DFT results

formula	symmetry	case	functional	remark	result	observed
InNbO4	P2/c	-	r2SCANh	without LO-TO splitting	highest zone-center phonon 824 cm-1	highest zone-centre phonon 817 cm⁻¹ (powder, Raman spectroscopy)
Ba3ZnNb2O9 (barium zinc niobium oxide)	P-3m1	-	r2SCANh	-	formation energy -3.03 eV/atom	-
Ti3GaN (titanium gallium nitride)	Cmcm	-	DFT-r2SCAN	-	formation energy -1.18 eV/atom	-
V5Ge3 (vanadium germanide)	I4/mcm	(321) surface	DFT-r2SCAN	-	surface energy 1.99 J/m2	-
Ag2GeMgS4	Pc	temperature: 300	derived from AMSET without the carriers' screening of phonons (r2SCAN's bands fitted to HSE06's, with spin-orbit coupling), and from the phonons' Boltzmann equation (r2SCAN)	-	peak figure of merit with electrons at 900 K for the lattice scaled from 300 K 0.92	-
Al4BeCl2Na8O24Si7(101) surface	P-4	-	DFT-r2SCAN	perhaps lowered by a distortion	surface energy 0.94 J/m2	-
Ti6C5 (titanium carbide)	C2/m	-	DFT-r2SCAN	-	phonon-limited resistivity at 300 K along the best direction in r2SCAN 14.24 μΩ cm; product of density and phonon-limited resistivity at 300 K 76.6 μΩ cm g/cm³	-
Na2ZnSiO4	Pc	-	Boltzmann equation in r2SCAN	-	share of the lattice thermal conductivity that is tunnelling between modes at 300 K by the Boltzmann equation in r2SCAN 7.00 %; ratio of the best direction's lattice thermal conductivity to the worst's at 300 K by the Boltzmann equation in r2SCAN 1.56; lattice thermal conductivity in its worst direction at 300 K by the Boltzmann equation in r2SCAN 4.21 W/(m K); mean width of the phonons, as a share of their frequency, at 300 K by the Boltzmann equation in r2SCAN 2.60 %; mean lattice thermal conductivity in r2SCAN at 300 K 5.3 W/(m K)	-